Calculated properties

1. Ba6O5F in C2/m, Se substituting for O (site 2 of 3), 1 in 15: GGA-PBEsol substitutional energy 2.54 eV
2. orthorhombic copper germanium sulphide (Cu2GeS3) in Fdd2: GGA-PBEsol (remark: doubtful: the gap is so narrow that the bands may be crossed or inverted) calculated minimum direct band gap 0.141 eV; vs experiment: Cu2GeS3 (Cc): band gap = 1.59 eV (exciton photoluminescence)
3. monoclinic PtZrSe2Te2 in Cm, freestanding sheet, thickness 1 layer: r²SCAN (remark: doubtful) conduction band minimum below the vacuum level 4.72 eV
4. triclinic Ni4Nb5P4 in P-1, Co_Ni center, site fraction 1/8: r²SCAN lattice parameter a 3.509 Å, lattice parameter b 7.226 Å, length of lattice vector c 7.244 Å, average distance from the dopant site to its 3 nearest neighbors 2.185 Å, relative change in volume per atom -0.126 %
5. monoclinic Zr2Sc2O7 (110) in C2/m, 15.8 Å thick layer: HSE (remark: doubtful: the cells may differ in a second way, such as a distortion that only some of them made, so their differences needn't come from the stated change) calculated minimum direct band gap 5.558 eV
6. tetragonal Hf5Si4 in P41212, Sb_Si center (site 1 of 2), site fraction 1/16: GGA-PBEsol mean density of states in a window of roughly ±0.4 eV centred on EF 0.486 states/eV per atom
7. Au3AgSn3 in R-3: HISS mean density of states in a window of roughly ±0.4 eV centred on EF 0.294 states/eV per atom
8. orthorhombic SnPtS (100) in Pca21, 9.2 Å thick layer: HSE (remark: doubtful: the k-points may have missed a band edge, or a crossing of bands) calculated electronic band gap 0.54 eV
9. tetragonal NiFr2H4 in I4/mmm: HSE lattice parameter a 6.367 Å, length of lattice vector c 8.506 Å, mass density 4.901 g/cm3, mean nearest-neighbour (NN) spacing 2.007 Å, average nearest-neighbor distance for hydrogen atoms 1.539 Å
10. monoclinic Zn2Hg2S3Se in Pm, Te_S center (site 2 of 3), site fraction 1/12: HSE calculated largest energy gap near the Fermi level 1.227 eV, calculated E_gap (HOMO-LUMO) 1.227 eV
11. tetragonal AgPd5Y2 in I4/mmm: r²SCAN mean density of states in a window of roughly ±0.4 eV centred on EF 0.166 states/eV per atom
12. MnRhNiGa in F-43m, (110) surface, 6.2 Å film: r2SCAN+rVV10 (remark: doubtful: it includes the strain energy of another functional's geometry) specific surface energy 2.10 J/m2